* RhPt2Zn4 (No. 139): PET-OMat-S (machine-learned potential) (remark: doubtful: it relaxed to a cell whose proportions differ from the given one's by over 8%) min. optical phonon freq. at Γ (imag. as negative) 64.09 cm-1
* Ca6SeS4 (C2/m): r²SCAN+D4 (remark: doubtful) CBM effective mass 0.61 m_e
* Co2Al3 (No. 164): optB88-vdW bulk modulus K 140 GPa
* ZnLaSn (No. 129), in the MgLaSn lattice: PBEsol electron-phonon resistivity at 300 K 109 micro-ohm cm
* InGaSe2I2 (Cm), +0.75% biaxial strain in the (010) plane: r²SCAN+D3(BJ) cell parameter a 15.46 Å, cell parameter along the b axis 4.021 Å, lattice parameter c 7.372 Å, crystallographic density Dx 4.862 g/cm³, average nearest-neighbor distance ⟨dNN⟩ 2.545 Å, smallest first-neighbour distance of indium 2.620 Å
* ScPtCoIn (No. 216): PET-OMat-S (machine-learned potential) bulk modulus K 131 GPa
* HgInSe (No. 187): PBEsol volume 31 A^3/atom
* orthorhombic iron ditelluride: LDA volume 20 A^3/atom; vs lab value: volume 21.44 Å³/atom (diffraction)